Q: What does r2SCAN meta-GGA give for the (11-20) face of trigonal ordered GaP0.5Sb0.5 (P3m1) (6.1 Å film)?
A: The CBM depth below vacuum is 4.5 eV.

Q: What does vdW-DF2 give for tetragonal YbCr4Al8 (I4/mmm)?
A: The density of states within about 0.4 eV of the Fermi energy is 0.778 states/eV per atom.

Task: estimate the HSE06 hybrid DFT result for trigonal MgZrPd (P31m).
Answer: density of states within about 0.4 eV of the Fermi energy 0.665 states/eV per atom

Q: What does DFT (PBEsol) give for orthorhombic In2AlGa2P3S3 (Pmm2)?
A: The atomic volume is 23 Å³ per atom.

Q: What does r2SCAN meta-GGA give for a germanium atom occupying an aluminum lattice site (GeAl) (next to 8 Al and 4 Mg) in orthorhombic MgAl2 (Fddd) (1 in 16)?
A: The substitution energy is 0.2 eV.

Q: What does r2SCAN meta-GGA give for orthorhombic ScAuGa (Pnma)?
A: The ρ is 9.410 g/cm3, the mean nearest-neighbor separation is 2.674 angstrom, the a-axis length is 6.674 angstrom, the lattice parameter b is 4.353 angstrom, the lattice parameter c is 7.571 angstrom and the mean Au–neighbor distance (10 nearest neighbors) is 2.865 angstrom.
Experimentally, it has a = 6.594, b = 4.364, c = 7.563 Å (Guinier powder XRD, on the paper's own axes).

Task: estimate the MACE-MPA-0 (machine-learned potential) result for a neutral rubidium monovacancy (VRb) in rhombohedral Rb2MnHgCl6 (R-3) (30-atom cell, from the pure elements) (remark: not the ground state).
Answer: energy of formation 3.8 eV

Q: What does TASK give for the (100) surface of Ta2AlO6 (P42/mnm) (9.3 Å film)?
A: The CBM depth below vacuum is 3.3 eV.